Computed values

GaBNAs (space group P-6m2, no. 187), pressurized to 0.5 GPa | PBEsol+D3(BJ) (remark: doubtful: it relaxed to a cell whose proportions differ from the given one's by over 8%) | volume: 14.8 Å³ per atom
chalcopyrite BeSiN<sub>2</sub> (space group I-42d, no. 122), (110)-plane biaxial strain: +2%, cell clamped out of plane | r2SCANh | computed band gap: 4.93 eV
Ca<sub>2</sub>PtSe (space group P4/mmm, no. 123), same cell size and shape as Ba<sub>2</sub>PtSe | HSE | computed smallest direct gap: 1.455 eV
In<sub>2</sub>SnBr<sub>2</sub>I<sub>2</sub> (space group C2/m, no. 12) | SevenNet-l3i5 (machine-learned potential) | bulk modulus: 10 GPa
Al<sub>6</sub>P<sub>3</sub>AsSb<sub>2</sub> (space group P3m1, no. 156), uniaxial strain ∥ [0001]: -0.5% | r²SCAN (remark: without LO-TO splitting) | top optical phonon: 455 cm⁻¹
AlB2-type ZrB2 (space group P6/mmm), +4.5% shear strain between [0001] and [1-100] | PET-MAD-S 1.6 (machine-learned potential) | lowest optical phonon at the zone centre (negative if imaginary): 393.5 cm⁻¹
CdSnF<sub>6</sub> (space group P312, no. 149), same cell size and shape as MgSnF<sub>6</sub> | DD-RSH-CAM | computed band gap: 10.00 eV
MnPSe (space group Pmn2<sub>1</sub>, no. 31) | HSE | computed smallest direct gap: 0.740 eV | hole mass (harmonic mean over directions): 0.583 m_e
BaAg<sub>2</sub>Br<sub>8</sub> (space group I422, no. 97), uniaxial strain ∥ [110]: +2% | GGA-PBEsol | computed band gap: 0.00 eV
Mn<sub>3</sub>Pt (space group P6<sub>3</sub>/mmc, no. 194), same cell size and shape as Mn<sub>3</sub>Pb | r²SCAN | density of states within about 0.2 eV of the Fermi level: 0.755 states/eV per atom | spin polarisation near the Fermi level: -53.77 % | largest spin moment on one atom: 4.294 μB [expt.: unstrained Mn3Pt (cubic, Pm-3m): ordered moment = 3 μB (for Mn, 77 K)]
TeSeO<sub>6</sub> (space group R-3, no. 148), +2.4% [0001] uniaxial strain, lateral dimensions fixed | GGA-PBEsol | computed smallest direct gap: 0.935 eV
4H-Ge (space group P6<sub>3</sub>/mmc, no. 194), (11-20) in-plane biaxial strain of +3.6% | r²SCAN | lattice constant a: 4.101 Å | lattice constant c: 13.61 Å | density: 4.985 g/cm³ | mean distance to the nearest neighbour: 2.484 Å | shortest distance from Ge to its first shell of neighbours: 2.484 Å | longest distance from Ge to its first shell of neighbours: 2.548 Å [expt.: unstrained Ge (4-layer polytype, P63/mmc): a = 3.99, c = 13.107 Å (powder X-ray diffraction refinement); unstrained Ge (Fd-3m): density = 5.33 g/cm³ (300 K)]
AlB<sub>3</sub>PNAs<sub>2</sub> (space group Cm, no. 8) | r²SCAN | density of states within about 0.4 eV of the Fermi level: 0.050 states/eV per atom | highest zone-centre vibration of the computed cell: 768.1 cm⁻¹
Si<sub>7</sub>C (space group Pmm2, no. 25), uniaxial strain ∥ [100]: -2.4% | r²SCAN | volume: 17.0 Å³ per atom
Ba<sub>2</sub>AuIn<sub>3</sub> (space group Cm, no. 8) | CHGNet 0.3.0 (machine-learned potential) (remark: without LO-TO splitting) | top optical phonon: 78 cm⁻¹
3R-MoSSe | HSE06+D3(BJ) | volume: 17.6 Å³ per atom
FePtNi10 (space group C2/m) | HSE | volume: 11.8 Å³ per atom
LaAlCO (space group P6<sub>3</sub>mc, no. 186) | HSE | computed smallest direct gap: 2.321 eV
Mo<sub>3</sub>Si<sub>4</sub> (space group I4/mmm, no. 139) | PBEsol+DMFT | largest lasting moment of a d shell in the paramagnet: 0.064 μB | largest instantaneous moment of a d shell: 1.718 μB | mass enhancement of the quasiparticles: 1.077
CaLaPt<sub>4</sub> (space group C2/m, no. 12) | BLYP | density of states within about 0.4 eV of the Fermi level: 0.641 states/eV per atom
MnNi<sub>5</sub> (space group P2/m, no. 10) | WC | net moment: 1.00 μB per atom
NaAlO<sub>2</sub> (space group I-42d, no. 122) | HSE | density: 2.787 g/cm³ | mean distance to the nearest neighbour: 1.910 Å | lattice constant a: 5.015 Å | lattice constant c: 7.768 Å | mean distance from the Na site to its 4 nearest neighbours: 2.353 Å [expt.: NaAlO2 (β, Pna21): density = 2.74 g/cm³]
Ca<sub>2</sub>LaNbO<sub>6</sub> (space group R3, no. 146) | MACE-MPA-0 (machine-learned potential) | energy of formation: -3.19 eV per atom
In3Ga2P5 (space group Imm2) | GGA-PBEsol | mean electron mass: 0.07 electron masses